First-principles data

B7P4AsSb2 (Cm) by r²SCAN+D3(BJ) => theoretical largest Eg near the Fermi energy 0.878 eV, theoretical HOMO-LUMO gap 0.878 eV
Li2MgI4 (Cmmm), Br substituting for I (5-fold site), 1 in 16 by HSE06 => theoretical largest Eg near the Fermi energy 4.423 eV, theoretical HOMO-LUMO gap 4.423 eV
TlSe-type GaInTe2, Au-for-In substitution (AuIn), with 12.5% gold by B3PW91 => theoretical largest Eg near the Fermi energy 0.559 eV, theoretical HOMO-LUMO gap 0.559 eV
AlGa2In3As6 (Pm) by HSE06+SOC => theoretical largest Eg near the Fermi energy 0.617 eV, theoretical HOMO-LUMO gap 0.617 eV
MgCa4Se5 (R-3m), neutral Ca-site vacancy (VCa) (site 1 of 2), 30-atom supercell by vdW-DF2 => theoretical largest Eg near the Fermi energy 2.538 eV, theoretical HOMO-LUMO gap 0.000 eV
ZnCu2SiS4 (Pmn2_1), Nb-for-Si substitution (NbSi), sublattice concentration 1/4 by r²SCAN (remark: doubtful) => theoretical largest Eg near the Fermi energy 0.551 eV [expt.: undoped ZnCu2SiS4 (orthorhombic, wurtzite-derived, Pmn21): band gap 2.94 eV]
PdCs2I2Cl4 (I4/mmm), neutral I-on-Cl antisite (ICl), 36-atom supercell by evGW0@PBEsol => theoretical largest Eg near the Fermi energy 1.536 eV, theoretical HOMO-LUMO gap 1.536 eV
Sr2CaWO6 (P21/c) by PBEsol0 => theoretical largest Eg near the Fermi energy 5.440 eV, theoretical HOMO-LUMO gap 5.440 eV [expt.: band gap 3.6 eV (powder, diffuse reflectance)]
Pb7S5Se2 (I4/mmm), neutral S-on-Se antisite (SSe), 28-atom supercell by r²SCAN+rVV10 => theoretical largest Eg near the Fermi energy 0.548 eV, theoretical HOMO-LUMO gap 0.548 eV
Hg2CdSTe2 (Imm2), Sb-for-Hg substitution (SbHg) (next to 4 Te), sublattice concentration 1/10 by HSE06 => theoretical largest Eg near the Fermi energy 0.645 eV, theoretical HOMO-LUMO gap 0.000 eV
K5PtAuO2 (P4/mmm) by r²SCAN0 (remark: doubtful) => theoretical largest Eg near the Fermi energy 1.634 eV, theoretical HOMO-LUMO gap 1.634 eV
spinel ZnGa2O4 (Fd-3m), Ge substituting for Zn, 1 in 4 by HISS => theoretical largest Eg near the Fermi energy 2.375 eV, theoretical HOMO-LUMO gap 2.263 eV
TlNa3I4 (Cmmm), Te-for-I substitution (TeI) (next to 5 Na and 1 Tl), with 12.5% tellurium by TASK => theoretical largest Eg near the Fermi energy 3.380 eV, theoretical HOMO-LUMO gap 0.707 eV
Ga3AlP3As (Pmm2), In substituting for Ga (site 3 of 3), 1 in 12 by DD-RSH-CAM => theoretical largest Eg near the Fermi energy 2.060 eV, theoretical HOMO-LUMO gap 2.060 eV
Zn8Se3Te5 (P3m1), Cl-for-Se substitution (ClSe) (site 3 of 3), sublattice concentration 1/9 by N12 => theoretical largest Eg near the Fermi energy 0.345 eV, theoretical HOMO-LUMO gap 0.000 eV
Hf3TiSe8 (R-3m) by HSE06+D3(BJ) => theoretical largest Eg near the Fermi energy 0.696 eV, theoretical HOMO-LUMO gap 0.696 eV
β-MgMoO4 (C2/m), Pd substituting for Mg (site 1 of 2), 1 in 4 by r²SCAN0 => theoretical largest Eg near the Fermi energy 4.448 eV, theoretical HOMO-LUMO gap 4.448 eV, total spin magnetic moment of the cell 2 μ_B, largest atomic spin magnetic moment 1.479 μ_B [expt.: undoped MgMoO4 (C2/m): band gap 4.97 eV (single crystal, optical absorption edge)]
Cd2HgSeTe2 (C2) by HSE06 => theoretical largest Eg near the Fermi energy 0.974 eV, theoretical HOMO-LUMO gap 0.974 eV
wurtzite CdSe (P63mc), Ca substituting for Cd, 1 in 18 by GW (G₀W₀@r²SCAN) => theoretical largest Eg near the Fermi energy 1.491 eV, theoretical HOMO-LUMO gap 1.491 eV [expt.: undoped CdSe (P63mc): band gap 1.8 eV (295 K)]
Ga3InTeSe3 (P3m1) by DD-RSH-CAM => theoretical largest Eg near the Fermi energy 1.441 eV, theoretical HOMO-LUMO gap 1.441 eV
FeZnPO5 (P-1), neutral O-site vacancy (VO) (site 4 of 5), 32-atom supercell by PBEsol (remark: doubtful: the moment doesn't fit the electron count, so bands are partly filled on this k-mesh) => theoretical largest Eg near the Fermi energy 0.367 eV, theoretical HOMO-LUMO gap 0.000 eV
Ca6GeO8 (Fm-3m), neutral O-site vacancy (VO) (5-fold site), 30-atom supercell by r²SCAN => theoretical largest Eg near the Fermi energy 2.499 eV, theoretical HOMO-LUMO gap 2.499 eV
UMgBa2O6 (Fm-3m), In-for-Mg substitution (InMg), sublattice concentration 1/4 by DSH (remark: doubtful) => theoretical largest Eg near the Fermi energy 3.593 eV
Zn5Be5S8Te2 (Cm), neutral interstitial Te (Te_i), 40-atom supercell by r²SCAN+SOC => theoretical largest Eg near the Fermi energy 1.344 eV, theoretical HOMO-LUMO gap 1.344 eV
Cs2Ag2ZrS3Se (P1), neutral O interstitial, 36-atom cell by r²SCAN+D3(BJ) => theoretical largest Eg near the Fermi energy 2.471 eV, theoretical HOMO-LUMO gap 2.471 eV
AgMgKSe2 (C2/m) by DD-r²SCANH => theoretical largest Eg near the Fermi energy 3.422 eV, theoretical HOMO-LUMO gap 3.422 eV
CoY7I12 (R-3) by r²SCANh => theoretical largest Eg near the Fermi energy 0.875 eV, theoretical HOMO-LUMO gap 0.875 eV
Al3GaIn2As6 (P31m), Ge-for-Al substitution (GeAl), sublattice concentration 1/9 by HSE06 (remark: doubtful: the k-mesh, or the interpolation on it, may be too coarse) => theoretical largest Eg near the Fermi energy 0.591 eV, total spin magnetic moment of the cell 1 μ_B, largest atomic spin magnetic moment 0.131 μ_B
BeP2 (C2/c) by LDA => theoretical largest Eg near the Fermi energy 0.747 eV, theoretical HOMO-LUMO gap 0.747 eV
SnHf4S3Se7 (P3m1) by DD-RSH-CAM => theoretical largest Eg near the Fermi energy 1.074 eV, theoretical HOMO-LUMO gap 1.074 eV
Si3As4 (P-43m), neutral Si vacancy, 28-atom cell by PBE0 => theoretical largest Eg near the Fermi energy 1.670 eV, theoretical HOMO-LUMO gap 1.670 eV
GaPOS3 (P1), neutral P-on-Ga antisite, 36-atom cell by DD-PBE0 => theoretical largest Eg near the Fermi energy 3.523 eV, theoretical HOMO-LUMO gap 3.523 eV